| Crystal | Symmetry | expt. | Theory | Volume [Å³/atom] |
|---|---|---|---|---|
| bismuth diselenide (BiSe<sub>2</sub>) | C2/m, #12 | - | r²SCAN+rVV10 | 27.9 |
| Na<sub>2</sub>AsTe<sub>2</sub> | P2<sub>1</sub>2<sub>1</sub>2<sub>1</sub>, #19 | volume 29.92 Å³/atom (diffraction) | r²SCAN+rVV10 | 29.3 |
| tetragonal AgAsCu₂Te₄ | I4̄2m, tetragonal | - | r2SCAN meta-GGA | 28.0 |
| delafossite copper tantalum nitride | R-3m, #166 | volume 12.38 Å³/atom (293 K, diffraction) | r2SCAN meta-GGA | 12.4 |
| Sn<sub>5</sub>Ba<sub>3</sub> | Cmcm, #63 | volume 34.51 Å³/atom (diffraction) | r2SCAN meta-GGA | 35.6 |
| HfO2 | Pca21 | HfO2 (P21/c): volume 11.53 Å³/atom (diffraction) | PBE0 | 11.1 |
| PrNdSb | I4/mmm | - | rev-vdW-DF2 | 30.7 |
| RhBiSe | P2<sub>1</sub>3, #198 | - | r²SCAN+rVV10 | 21.0 |
| Nb<sub>5</sub>C<sub>4</sub> | I4/m, #87 | - | r2SCAN meta-GGA | 12.3 |
| Rh<sub>3</sub>NdB<sub>2</sub> | P6/mmm, #191 | volume 13.33 Å³/atom (diffraction) | r2SCAN meta-GGA | 13.4 |
| CdCuAgSiTe<sub>4</sub> | I-4, #82 | - | HSE06 hybrid DFT | 29.9 |
| rhombohedral BFO | - | volume 12.40 Å³/atom (10 K, diffraction) | r²SCAN+U | 12.5 |
| Ni4B2S6O25 | P-3 | - | r²SCAN+U | 11.0 |
| MgSb4Te7 | P-3m1 | - | HSE06+D3 | 29.5 |
| InBiS<sub>3</sub> | Pnma, #62 | - | vdW-DF-cx | 23.6 |
| Ca5Ga2Bi | I4/mcm | - | r2SCAN meta-GGA | 29.9 |